Simulation summary

monoclinic YScO2(O2) (#8); AFQMC on cohesion (against r2SCAN); change in cohesive energy on going from DFT to auxiliary-field QMC -0.05 eV/atom
hexagonal Ti2Sn (#194); r²SCAN; mass density 6.52 g/cm³; energy relative to competing phases 13 meV/atom; atomisation energy per atom 4.58 eV/atom; DOS(E_F) 0.26 per eV per atom
MgTi2B6 (P6/mmm); r²SCAN; calculated band-gap energy 0.00 eV
tetragonal PbSiO4 (#82); r²SCAN; G-modulus 8 GPa; Young's modulus 20 GPa
A15 Ti3Ir (Pm-3n), (310) surface; r²SCAN; surface energy 2.29 J m⁻²
LaPtCuGe2 (P4/nmm); r²SCAN; mass density 9.52 g/cm³; energy relative to competing phases -3 meV/atom; atomisation energy per atom 5.08 eV/atom; DOS(E_F) 0.37 per eV per atom
monoclinic Cs3Co2F9 (#15); r2SCAN+U; G-modulus 11 GPa; Young's modulus 29 GPa
C15 LaOs2 (#227); r²SCAN; mass density 14.98 g/cm³; atomisation energy per atom 6.70 eV/atom; DOS(E_F) 1.071 per eV per atom
BiAl(BO3)2 (C2); HSE06; calculated band-gap energy 5.55 eV
tetragonal Th2AlSi2 (#127); r²SCAN; mass density 8.14 g/cm³; energy relative to competing phases 63 meV/atom; atomisation energy per atom 5.56 eV/atom; DOS(E_F) 0.60 per eV per atom
tetragonal CaScMn4Si4 (#123); r²SCAN; E_form -0.49 eV/atom
hexagonal MgNi3Si2 (#194); r²SCAN; compression modulus 136 GPa
orthorhombic NiSeO4 (#63); r2SCAN+DMFT at 600 K, paramagnetic; largest unscreened (instantaneous) local moment along one axis within DMFT 1.91 Bohr magnetons; largest long-lived local moment of the paramagnet along a single axis from dynamical mean-field theory 1.88 Bohr magnetons; calculated energy gap of the paramagnetic state from dynamical mean-field theory 4.5 eV
In2Se3 (Imm2); r2SCAN+rVV10; mean atomic volume 29.1 Å³/atom; vs measured: In2Se3 (R-3m): volume = 27.85 Å³/atom (diffraction)
tetragonal Li4Fe3AlO8 (#115); r2SCAN+U; mass density 4.16 g/cm³; energy relative to competing phases 17 meV/atom
rhombohedral ZrTaC2 (#166), (10-14) slab; r²SCAN; work function φ 3.44 eV
cubic Y2V2O7 (#227); r²SCAN; max. atomic moment 0.84 Bohr magnetons; net magnetization 0.19 T; spin polarization ratio at the Fermi energy (absolute value) 100 %; energy by which FM order is favored over the best competing order 9 meV per magnetic atom
HfGe2O6 (C2/c), (110) surface; r²SCAN; surface energy 0.91 J m⁻²
orthorhombic Th2NiC (#63), (010) slab, no spin; r²SCAN; surface energy 1.07 J m⁻²
calcite-type AlBO3; r²SCAN; mass density 3.60 g/cm³; energy relative to competing phases 2 meV/atom; atomisation energy per atom 6.62 eV/atom
Li2PtGa (F-43m), (110) surface; r²SCAN; surface energy 1.00 J m⁻²
fluorite CaF2; HSE06; calculated direct band gap 9.72 eV; vs measured: smallest direct gap = 11.7 eV (fluorite, single crystal, Γ15-Γ1 interband transition, above exciton peak, reflection spectra)
monoclinic Cd2Sn2As3P (#5); HSE06; calculated direct band gap 0.51 eV; calculated band gap in the presence of spin-orbit coupling 0.44 eV
CuPdS2 (Pmna), (010) surface; r²SCAN; surface energy 0.63 J m⁻²
AgPS3 (C2/m); r2SCAN+rVV10; mean atomic volume 21.0 Å³/atom; vs measured: volume = 21.13 Å³/atom (diffraction)
chalcopyrite CuGaTe2; the RPA on formation and cohesion (on r2SCAN's orbitals); cohesive energy E_coh from ACFDT-RPA 3.00 eV/atom; ΔE_f^RPA -0.39 eV/atom; vs measured: cohesive energy = 3.239 eV per atom (heat of atomization), formation enthalpy = -168.2 kJ/mol
sibirskite (CaBO2(OH)); HSE06; calculated band-gap energy 6.85 eV
orthorhombic Ca2ZrO4 (#55); r2SCAN+rVV10; E_form -3.55 eV/atom
trigonal CaCd2Sb2 (#164); r2SCAN+rVV10; magnetic moment 0.00 μ_B/atom
Zn2VO4 (P4122), double counting: following, bands: pbesol, kelvin: 600; PBEsol+DMFT at 600 K, paramagnetic; calculated energy gap of the paramagnetic state from dynamical mean-field theory 0.4 eV; largest long-lived local moment of the paramagnet along a single axis from dynamical mean-field theory 0.98 Bohr magnetons; largest unscreened (instantaneous) local moment along one axis within DMFT 1.52 Bohr magnetons
cubic double perovskite Ba2YNbO6; r²SCAN; E_form -3.40 eV/atom
orthorhombic CaB2C6 (#42); r2SCAN+rVV10; mean atomic volume 11.3 Å³/atom